How well do first-principles methods describe K4P4O12·2H2O (P-1)?

Volume
- calculated, DFT (r2SCAN): 14.15 Å³/atom
- experiment: 14.23 Å³/atom (diffraction)